Calculated properties

| Formula | Symmetry | Case | Theory | Remark | Result | observed |
|---|---|---|---|---|---|---|
| La2ZnTi3O10 | I-4m2 | -0.8% biaxial strain in the (110) plane | GGA-PBE | - | a 3.837 angstrom; lattice constant c 27.18 angstrom; D_calc 5.367 g/cc; average nearest-neighbour interatomic distance 1.985 angstrom; shortest O–neighbor distance in the first coordination shell 1.798 angstrom; maximum distance from O to its first-shell neighbors 1.975 angstrom | - |
| V3TaNb2C6 | P-6 | - | GGA-PBEsol | - | a 5.143 angstrom; lattice constant c 5.793 angstrom; D_calc 7.403 g/cc; average nearest-neighbour interatomic distance 2.039 angstrom | - |
| orthorhombic ZnGeN2 | Pna21 | +1% biaxial strain in the (001) plane | GGA-PBE | - | a 5.573 angstrom; lattice parameter b 6.564 angstrom; lattice constant c 5.229 angstrom; D_calc 5.765 g/cc; average nearest-neighbour interatomic distance 1.935 angstrom; shortest N–neighbor distance in the first coordination shell 1.889 angstrom | ZnGeN2 (Pna21): a = 5.467, b = 6.446, c = 5.191 Å (powder XRD, on the paper's own axes) |
| ordered WSe1.5Te0.5 | P3m1 | pressurized to 2 GPa | rev-vdW-DF2 | - | a 3.335 angstrom; lattice constant c 13.00 angstrom; D_calc 9.708 g/cc; average nearest-neighbour interatomic distance 2.573 angstrom; shortest Te–neighbor distance in the first coordination shell 2.712 angstrom; maximum distance from Te to its first-shell neighbors 2.712 angstrom | - |
| BaIrAgIn2 | I4mm | -1% [110] uniaxial strain | r2SCAN meta-GGA | - | a 4.601 angstrom; lattice constant c 11.95 angstrom; D_calc 8.753 g/cc; average nearest-neighbour interatomic distance 2.863 angstrom; shortest Ba–neighbor distance in the first coordination shell 3.475 angstrom; maximum distance from Ba to its first-shell neighbors 3.866 angstrom | - |
| CuNiF4 | Cmmm | - | GGA-PBE | doubtful | a 6.653 angstrom; lattice parameter b 6.795 angstrom; lattice constant c 3.114 angstrom; D_calc 4.677 g/cc; average nearest-neighbour interatomic distance 2.012 angstrom; shortest F–neighbor distance in the first coordination shell 1.991 angstrom | - |
| MgSn2ZnO4 | P4/nmm | pressurized to 1 GPa | PBE+D3(BJ) | - | a 3.866 angstrom; lattice constant c 15.32 angstrom; D_calc 5.672 g/cc; average nearest-neighbour interatomic distance 2.065 angstrom; shortest O–neighbor distance in the first coordination shell 1.995 angstrom; maximum distance from O to its first-shell neighbors 2.248 angstrom | - |
| Ho2Ni7CdP3 | I-4m2 | - | GGA-PBE | - | a 3.879 angstrom; lattice constant c 24.62 angstrom | - |